Task: estimate the PBEsol result for SnGe (F222, #22).
Answer: V/N 22.7 A^3/atom

Task: estimate the PET-OMAD-S (machine-learned potential) result for YSc<sub>4</sub>In<sub>2</sub>N<sub>7</sub> (R3m, #160) ((11-20) in-plane biaxial strain of -3%).
Answer: V/N 11.5 A^3/atom

Q: What does MACE-MPA-0 (machine-learned potential) give for CuMgO2 (P3m1, No. 156)?
A: The V/N is 12.0 A^3/atom.

Task: estimate the rev-vdW-DF2 result for GeZnSeTe (P-6m2, #187).
Answer: V/N 30.4 A^3/atom

Q: What does PBEsol give for InScO<sub>3</sub> (P6<sub>3</sub>/mmc, #194)?
A: The V/N is 12.8 A^3/atom.

Task: estimate the PBEsol result for YTiSi (P4/nmm, #129).
Answer: V/N 20.0 A^3/atom

Q: What does SevenNet-l3i5 (machine-learned potential) give for TaNbCN (Pm) (+1% biaxial strain in the (001) plane)?
A: The V/N is 11.5 A^3/atom.

As measured, Th (Fm-3m) has a volume of 32.86 Å³/atom (diffraction).
Task: estimate the SevenNet-l3i5 (machine-learned potential) result for face-centered cubic Th (I4/mmm symmetry prior to optimization).
Answer: V/N 32.1 A^3/atom